First-principles data

Within r2SCAN, Mg<sub>3</sub>WN<sub>4</sub> (Pmn2<sub>1</sub>) is found to have a hydrostatic piezoelectric coefficient d<sub>h</sub> of 3.5 pC/N, an algebraically smallest principal piezoelectric strain constant under a polar-axis field of -5.7 pC/N, a max. piezoelectric shear coefficient d<sub>shear</sub> of 15.9 pC/N and a maximum thickness-shear mode (TSM) coupling k² of 13.0 %. Within r2SCAN, Y<sub>3</sub>AgCuAuTe<sub>6</sub> (P3) is found to have a computed electronic band gap of 0.95 eV. a Hg<sub>3</sub>Ta<sub>4</sub>O<sub>12</sub>(11-20) slab (R3m) was studied in r2SCAN (remark: perhaps lowered by a distortion), where its surface energy equals 0.76 J m⁻². Within Boltzmann equation in PET-MAD, on a structure that the potential relaxed and DFT didn't, CdGa<sub>2</sub>SnP<sub>4</sub> (I-4) (temperature: 300) is found to have a mean phonon thermal conductivity κ<sub>ph</sub> at room temperature from the Peierls-Boltzmann equation with a learned interatomic potential of 22.94 W/m·K, a largest principal value of the lattice thermal conductivity tensor at room temperature (machine learning interatomic potential, phonon BTE) of 23.94 W/m·K, a lowest principal lattice thermal conductivity (LTC) at room temperature from a phonon BTE calculation with a machine learning potential (MLP) of 20.92 W/m·K, a MLIP-based Boltzmann-transport lattice thermal conductivity anisotropy (highest/lowest direction) at room temperature of 1.14, an isotopically pure mean κ<sub>L</sub> at room temperature (MLIP, BTE) of 24.64 W/m·K and a mean frequency-normalised phonon linewidth at room temperature from MLIP-based Boltzmann transport of 0.42 %. Within the Boltzmann equation for a metal (on r2SCAN's electron-phonon coupling, with PBEsol's spin-orbit correction), TaBeB (P6<sub>3</sub>/mmc) (spin-orbit: if heavy) is found to have a resistivity due to phonon scattering at room temperature, calculated with the r2SCAN functional and any correction for spin-orbit interaction of 13.39 μΩ cm, a ρ<sub>el</sub>-ph (T = 300 K, lowest-resistivity direction) of 12.55 μΩ cm, a ratio of the resistivity along the least conductive direction to that along the most conductive of 1.10, an electron mean free path λ at room temperature (r2SCAN, with any SOC correction) of 58.0 nm, a τ<sub>Drude</sub> (300 K, r2SCAN, SOC-corrected where applicable) of 89.6 fs and a line resistivity at 8 nm linewidth and 300 K (square cross-section, r2SCAN with any spin-orbit coupling correction) of 89.5 μΩ cm. LiIr<sub>2</sub>Al<sub>4</sub> (R-3m) was studied in r2SCAN, where its formation enthalpy equals -0.82 eV per atom. Within r2SCAN, an Ir<sub>4</sub>Si<sub>3</sub>As(100) slab (Cmc2<sub>1</sub>) is found to have a surface energy of 1.69 J m⁻². NbO2 (P21/c) (temperature: 300) was studied in r2SCAN, where its c-axis lattice thermal conductivity at room temperature from the Boltzmann transport equation with r2SCAN equals 9.11 W/m·K. Experimentally, NbO2 (I41/a) has a thermal conductivity of 2.9 W/(m K) (film, 52 nm, along c, 295 K, time-domain thermoreflectance). Within r2SCAN, Cs<sub>4</sub>Sc<sub>2</sub>S<sub>5</sub> (P-1) is found to have a total magnetic moment per atom of 0.00 Bohr magnetons per atom. Zr3GeO (Cmcm) was studied in phonons alone in r2SCAN, at 300 K, where its electron mean free path λ at room temperature (r2SCAN, with any SOC correction) equals 6.9 nm and its resistivity due to phonon scattering at room temperature, calculated with the r2SCAN functional and any correction for spin-orbit interaction equals 41.74 μΩ cm. V2CH (P-3m1) was studied in r2SCAN, where its average volume per atom equals 8.4 Å³ per atom. Within r2SCAN, an OsTc<sub>5</sub>N<sub>3</sub>(0001) slab (R3m) is found to have a surface energy of 1.74 J m⁻². an AlSi<sub>2</sub>ON<sub>3</sub>(0001) slab (P6<sub>3</sub>/m) was studied in r2SCAN, where its VBM depth below vacuum equals 5.90 eV. Within r2SCAN, Lu<sub>3</sub>Au<sub>3</sub>Sb<sub>4</sub> (I-43d) (temperature: 300) is found to have a c-axis lattice thermal conductivity at room temperature from the Boltzmann transport equation with r2SCAN of 0.99 W/m·K. CdGeP<sub>2</sub> chalcopyrite was studied in r2SCAN, where its computed smallest direct gap equals 1.23 eV. Measurements on it find a band gap of 1.8 eV (0 K). KNaCu<sub>6</sub>S<sub>4</sub> (R-3m) was studied in r2SCAN, where its computed smallest direct gap equals 1.23 eV. Within r2SCAN, BiAl2S4 (P4/nnc, #126) is found to have a compression modulus of 25 GPa. Within AMSET without the carriers' screening of phonons (r2SCAN's bands fitted to HSE06's, with spin-orbit coupling), CaLa<sub>2</sub>C<sub>6</sub> (P2<sub>1</sub>/c) (temperature: 900, bands: hse06, carriers: electrons, doping: 19) is found to have a S (AMSET, n<sub>e</sub> = 10¹⁹ cm⁻³, T = 900 K) of -536 uV/K, a peak n-type thermoelectric power factor S²σ at 900 K from AMSET of 10.6 μW/(cm K²), an AMSET-calculated best-axis power factor (PF) at 900 K, maximized over electron concentration of 17.0 μW/(cm K²), a best-to-worst-axis S²σ ratio at 900 K from AMSET, at the electron concentration that maximizes the best-axis S²σ of 3.5 and a maximum figure of merit zT under electron doping at 900 K using an assumed lattice thermal conductivity of 0.70. Within r2SCAN, from the Fermi surface, LiAuZn<sub>2</sub> (Fm-3m) is found to have a mean plasma frequency of 8.98 eV. Within r2SCAN, Cs<sub>8</sub>KYZr<sub>3</sub>Sb<sub>8</sub> (C2) is found to have an average volume per atom of 47.4 Å³ per atom. BiCuTe<sub>2</sub> (R3m) (temperature: 300, bands: hse06) was studied in Boltzmann transport with scattering in proportion to the density of states (r2SCAN's bands fitted to HSE06's, with spin-orbit coupling), where its S (undoped, T = 300 K, τ⁻¹ ∝ DOS) equals -107 uV/K. MnAg<sub>4</sub> (I4/m) was studied in r2SCAN, at 300 K with vibrations, where its equilibrium volume at room temperature (r2SCAN + phonons) equals 17.24 Å³ per atom. Sr<sub>3</sub>FeWMoO<sub>9</sub> (P4mm) was studied in r2SCAN, where its formation enthalpy equals -2.62 eV per atom. Within r2SCAN+rVV10, ZrBr2 (R-3m) is found to have a compression modulus of 36 GPa. Within r2SCAN+rVV10, Ba3Si4P6 (P21/m) is found to have a compression modulus of 58 GPa. Within r2SCAN, Cu5Te4 (Amm2) is found to have a total magnetic moment per atom of 0.00 Bohr magnetons per atom. Within r2SCAN, NaAgAl3Si (P4/nmm) is found to have an average volume per atom of 19.6 Å³ per atom. Li<sub>4</sub>Ti<sub>4</sub>Ni<sub>5</sub>Ge<sub>5</sub> (I-4) (temperature: 600, bands: hse06, doping: 21) was studied in Boltzmann transport at a constant relaxation time (r2SCAN's bands fitted to HSE06's, with spin-orbit coupling), where its thermoelectric power for 10²¹ holes/cm³ at 600 K assuming a constant relaxation time equals 147 uV/K, its conductivity mass for p-type doping of 10²¹ cm⁻³ at 600 K equals 1.03 m_e, its N<sub>v</sub>*K* (p = 10²¹ cm⁻³, T = 600 K) equals 4.9, its power factor S²σ at optimal hole doping at 600 K for a relaxation time of 10 fs equals 59.8 μW/(cm K²), its best-axis power factor S²σ at optimal hole doping at 600 K for a relaxation time of 10 fs equals 65.0 μW/(cm K²) and its p-type power factor anisotropy at 600 K (best-axis peak over worst-axis value at the same doping) equals 1.1. Within r2SCAN+rVV10 with independent particles and HSE06's gap, Zn<sub>4</sub>Sn<sub>2</sub>SeS<sub>3</sub>Cl<sub>8</sub> (Pm) is found to have a variation of the optical absorption onset with polarisation of 0.90 eV, an IPA optical dielectric constant of 4.43, a photovoltaic efficiency limit for an absorber thickness of 500 nm of 7.0 % and an α at λ = 589 nm of 0.00 per μm. MgGeN<sub>2</sub> (Pmc2<sub>1</sub>) was studied in HSE06, where its computed smallest direct gap equals 3.42 eV and its bandgap calculated with spin–orbit coupling (SOC) equals 3.42 eV. Experimentally, MgGeN2 (Pna21) has a band gap of 4.28 eV (film, optical transmittance). BaCeAsP (F-43m) was studied in r2SCAN+rVV10, where its average volume per atom equals 29.7 Å³ per atom. Within r2SCAN+U, WBO<sub>3</sub> (R-3c) is found to have a D<sub>calc</sub> of 7.89 g/cm³ and a decomposition energy (negative if stable) of 32 meV per atom.